First-principles data

At the hybrid DFT (HSE06) level, a (100)-oriented slab of Sc₃SeSi (~15 Å thick, indexed on the ordered crystal's axes, outermost Sc replaced by Y) shows an E_vac − EF of 2.77 eV.

According to HSE06+D3(BJ), a freestanding sheet of S₄Sb₆Se₂Te₃ (Cm, monoclinic) (2-layer) has a calculated bandgap energy of 0.66 eV.

According to DFT (LDA), the (100) surface plane of Co₄Ir₂Pt (Imm2, orthorhombic) (5.2 Å slab) has a net magnetization of 1.02 μ_B/atom.

According to DFT (PBEsol), a (110)-oriented slab of In₂PSb (t ≈ 9 Å, outermost P atoms replaced with N) has an electron affinity χ of 4.23 eV.

According to hybrid DFT (HSE06), a substitutional chlorine impurity at the selenium site (Cl_Se) (next to 2 Mo and 1 Sn) in a sheet of MoSe₄Sn (site fraction 1/24) has a calculated energy of the lowest unoccupied state relative to the highest occupied state of 0.000 eV.

According to DFT (PBEsol), As₂Ba₃Bi (P6̄2m, hexagonal) has an elastic modulus C44 of 17.25 GPa, a Poisson's ratio (Voigt–Reuss–Hill average) of 0.310, a polycrystalline longitudinal sound velocity of 3.073 km/s, a polycrystalline transverse sound velocity of 1.613 km/s and a θD^el of 159.5 K.

At the hybrid DFT (HSE06) level, a substitutional vanadium impurity at the tungsten site in O₃W (Pbcm, orthorhombic) (site fraction 1/8) (remark: doubtful) shows a total spin moment ms of the cell of 0.500 μ_B and a largest atomic spin magnetic moment of 0.092 μ_B.

According to DFT (r2SCAN), a substitutional silicon impurity at the germanium site (Si_Ge) in AlFrGe (P4/nmm, tetragonal) (site fraction 1/8) (remark: doubtful) has an electronic density of states near the Fermi level (within about 0.4 eV) of 0.144 states/eV per atom.

At the rev-vdW-DF2 level, a neutral selenium vacancy defect (v_Se) (site 1 of 4) in S₄Se₄SnW₃ (Pm, monoclinic) (supercell size: 24 atoms, reference: pure elements) (remark: doubtful: it includes the strain energy of another functional's geometry) shows a defect formation enthalpy ΔHf of 0.37 eV.

According to DFT (r2SCAN), the (110) surface plane of Cu₂HfIn (Fm3̄m, cubic) (6.7 Å slab) has an electronic density of states near the Fermi level (within about 0.2 eV) of 0.650 states/eV per atom.

At the DFT (r2SCAN) level, a neutral rhodium vacancy defect (v_Rh) in a sheet of BiBr₆Rh (supercell size: 32 atoms, reference: pure elements) shows a defect formation enthalpy ΔHf of 3.66 eV.

According to DFT (r2SCAN), a neutral native aluminum interstitial (Alᵢ) in AlAs₂Ga₃N₂ (Cm, monoclinic) (32-atom supercell) has an electronic density of states near the Fermi level (within about 0.4 eV) of 0.118 states/eV per atom.

According to DFT (PBEsol), Ta substituting for Hf in HfNiCuIn (P-3m1) (1 in 8) has an electronic density of states near the Fermi level (within about 0.4 eV) of 0.518 states/eV per atom.

According to PET-OMat-S (machine-learned potential), a substitutional phosphorus impurity at the selenium site (P_Se) (site 2 of 4) in Pt₃Se₈Ta (P3̄m1, trigonal) (site fraction 1/24) (remark: doubtful: it includes the strain energy of another functional's geometry) has a substitution energy E_sub of 0.62 eV.

At the optB88-vdW level, a neutral rubidium vacancy defect (v_Rb) in CrLiO₄Rb (P31c, trigonal) (supercell size: 42 atoms, reference: pure elements) (remark: doubtful: it includes the strain energy of another functional's geometry) shows a defect formation enthalpy ΔHf of 5.80 eV.

At the DFT (r2SCAN) level, a substitutional germanium impurity at the aluminum site (Ge_Al) (9-fold site) in Al₃Pd (Pnma, orthorhombic) (site fraction 1/24) shows a substitution energy E_sub of 0.65 eV.

At the DFT (PBEsol) level, Ag substituting for Pb in PbCdZn2Se4 (I-4) (1 in 4) (remark: doubtful) shows a total spin moment ms of the cell of 0.111 μ_B and a largest atomic spin magnetic moment of 0.038 μ_B.

According to BEEF-vdW, GeIr₂SiTi₂ (Pmn2₁, orthorhombic) has an electronic density of states near the Fermi level (within about 0.4 eV) of 0.678 states/eV per atom.

According to HSE12, a substitutional titanium impurity at the tin site (Ti_Sn) in chalcopyrite As₂SnZn (I4̄2d, tetragonal) (x_Ti = 25%) has a calculated maximum bandgap in the neighbourhood of the Fermi energy of 1.460 eV and a calculated energy of the lowest unoccupied state relative to the highest occupied state of 1.460 eV. As measured, undoped As2SnZn (I-42d) has a band gap of 0.7 eV (polycrystal, thermal gap from Arrhenius slope of high-temperature conductivity).

At the DD-r2SCANH level, Cs₃H₅Pt (P4/mbm, tetragonal) shows a calculated maximum bandgap in the neighbourhood of the Fermi energy of 4.200 eV and a calculated energy of the lowest unoccupied state relative to the highest occupied state of 4.200 eV.

At the DFT (PBEsol) level, DyIr₂Si₂ (I4/mmm, tetragonal) shows a ΔEf of -1.12 eV per atom.

At the r2SCAN+rVV10 level, a neutral iron vacancy defect (v_Fe) (site 1 of 2) in Co₈Fe₃Ga₅ (R3̄m, rhombohedral) (supercell size: 48 atoms, reference: pure elements) (remark: doubtful: it includes the strain energy of another functional's geometry) shows a defect formation enthalpy ΔHf of 3.32 eV.

At the HSE03+SOC level, the (001) surface plane of Ag₂Ca₃F₈ (P2/m, monoclinic) (9.6 Å slab) (remark: doubtful: it includes the strain energy of another functional's geometry) shows an E_surf of 0.26 J/m^2.

At the MACE-MPA-0 (machine-learned potential) level, Zr substituting for Ta in TaMnGe (P-62m) (1 in 9) shows a substitution energy E_sub of -0.86 eV.